Zr2S (space group P63/mmc) (at 10 GPa) was studied in r2SCAN+SOC, where its calculated Eg equals 0.00 eV.

Within rev-vdW-DF2, C2ClNO (space group P-1) (at 0.5 GPa) is found to have an electron effective mass m* of 3.17 m_0.

Zn4S2SeTe (space group Ama2) was studied in AK13, where its hole effective mass (harmonic mean over directions) equals 0.405 m_0.

monoclinic LiBi4Ta3O14 (space group C2/c, no. 15) was studied in DFT-r2SCAN, where its calculated Eg equals 3.70 eV. As measured, it has a band gap of 3.5 eV (UV-visible spectra).

orthorhombic CuRhNi2Al2 (space group Amm2, no. 38) was studied in DFT (LDA) (remark: doubtful: it includes the strain energy of another functional's geometry), where its formation energy per atom equals -0.45 eV per atom.

monoclinic Bi2Ge2Se7 (space group C2/m, no. 12) was studied in WC, where its density of states within about 0.4 eV of the Fermi energy equals 0.374 states/eV per atom.

Within DFT-HSE06, orthorhombic SrYF5 (space group Immm, no. 71) is found to have a calculated Eg of 8.49 eV.

Within vdW-DF-cx, 6R-TaS2 (remark: doubtful: it includes the strain energy of another functional's geometry) is found to have a formation energy per atom of -1.31 eV per atom. In experiments on TaS2 (phase not stated), the formation enthalpy is -84.6 kcal/mol (298 K).

Within DFT-HSE06, trigonal YZrSbO6 (space group P312, no. 149) is found to have a calculated minimum direct band gap of 4.978 eV.

Within DFT-PBEsol, monoclinic Tl2BiO5 (space group C2/c, no. 15) is found to have a density of states within about 0.4 eV of the Fermi energy of 0.208 states/eV per atom.

Within DFT-r2SCAN, tetragonal InBi (space group P4/nmm, no. 129) ([110] axis strained uniaxially by +2%) is found to have a volume per atom of 31.5 Å³/atom. In experiments on unstrained InBi (P4/nmm), the volume is 29.88 Å³/atom (diffraction).

orthorhombic InB3N2P2 (space group Pmm2, no. 25) (+3% (010) biaxial strain) was studied in rev-vdW-DF2, where its volume per atom equals 14.8 Å³/atom.

ε-TaN (space group P-62m, no. 189) (+3.6% [1-100]/[11-20] shear strain) was studied in DFT-r2SCAN, where its mean NN distance equals 2.079 Å, its shortest bond length from N to its first coordination sphere equals 2.030 Å and its d_max from N to its first coordination shell equals 2.179 Å.

Within PET-MAD-S 1.6 (machine-learned potential), Ca2NiPdO6 (space group R-3) (R-3 order with 0% unlike pairs) is found to have a volume per atom of 11.9 Å³/atom.

Within DFT-r2SCAN, CuAlSiO4 (space group I-4) is found to have a c13 of 89.11 GPa, a c33 of 155.8 GPa, a c44 of 50.31 GPa, a νH of 0.335, a speed of sound (longitudinal, polycrystalline) of 6.328 km s⁻¹ and a S-wave velocity of the polycrystalline material of 3.152 km s⁻¹.

YTaN2O (space group P21/c) was studied in DFT-r2SCAN (remark: doubtful), where its hole effective mass (harmonic mean over directions) equals 2.280 m_0.

Within vdW-DF2, tetragonal Mn2B (space group I4/mcm, no. 140) (-1.5% (001) biaxial strain) is found to have a density of states within about 0.2 eV of the Fermi energy of 1.056 states/eV per atom, an E(ε) − E(0) of 6.411 meV per atom and an average in-plane stress (tensile positive) of -7.226 GPa.

triclinic C4H8N2O2Se (space group P-1, no. 2) (1.5 GPa) was studied in OFR2, where its calculated Eg equals 2.33 eV.

Sc4Pt2CoNi (space group R-3m) (at 8 GPa) was studied in DFT-r2SCAN, where its density of states within about 0.2 eV of the Fermi energy equals 0.581 states/eV per atom.

Within DFT-PBEsol, orthorhombic Ni2In (space group Cmcm, no. 63) is found to have a volume per atom of 13.3 Å³/atom. Experimentally, Ni2In (P63/mmc) has a volume of 13.56 Å³/atom (diffraction).

Within optB86b-vdW, hexagonal TiNi5 (space group P63/mmc, no. 194) (remark: doubtful: it includes the strain energy of another functional's geometry) is found to have a formation energy per atom of -0.20 eV per atom.

Within MACE-MPA-0 (machine-learned potential), Ta (space group Im-3m) is found to have a relative energy E_rel (reference: Pm-3n structure) of 1.08 meV per atom.

monoclinic Cs2KRbSe6 (space group Cm, no. 8) was studied in DFT-r2SCAN, where its volume per atom equals 35.8 Å³/atom.

monoclinic LaIn2BiSe4 (space group P2/m, no. 10) (-2.4% (010) biaxial strain) was studied in DFT-PBEsol, where its volume per atom equals 28.3 Å³/atom.

Within DFT-r2SCAN, tetragonal ordered Zr0.5Ti0.5Pd (space group P4/mmm, no. 123) (-0.5% (001) biaxial strain) is found to have a volume per atom of 16.9 Å³/atom.

Within DFT-r2SCAN, Pb2Zr3O8 (space group C2/m) is found to have a volume per atom of 16.0 Å³/atom.

Within PET-OMAD-S+D3(BJ) (machine-learned potential), triclinic C10H8Cl2F2N2Pt (space group P-1, no. 2) (1.5 GPa) is found to have a volume per atom of 10.2 Å³/atom. Experiment gives C10H8Cl2F2N2Pt (P-1) at ambient pressure a volume of 11.95 Å³/atom (150 K, diffraction).

monoclinic ordered Sn0.25Si0.75O2 (space group C2, no. 5) (+4.5% (001) biaxial strain) was studied in DFT-PBEsol (remark: doubtful: the cells may differ in a second way, such as a distortion that only some of them made, so their differences needn't come from the stated change), where its hole effective mass (harmonic mean over directions) equals 3.680 m_0 and its E(ε) − E(0) equals 2.371 meV per atom.

tetragonal VIr4Ni3 (space group I4/mmm, no. 139) was studied in DFT-HSE06, where its formation energy per atom equals -0.14 eV per atom.

Within r2SCAN+D3(BJ), rhombohedral SiI3 (space group R-3, no. 148) is found to have a volume per atom of 41.7 Å³/atom. When it is measured, the volume is 40.90 Å³/atom (173 K, diffraction).

orthorhombic Al2TiO5 (space group Pnnm, no. 58) (same cell size and shape as Al2SiO5) was studied in DFT-PBEsol, where its electron effective mass m* equals 1.94 m_0.

Within HSE06+D3(BJ), 1T-Sc2CCl2 is found to have a formation energy per atom of -1.85 eV per atom.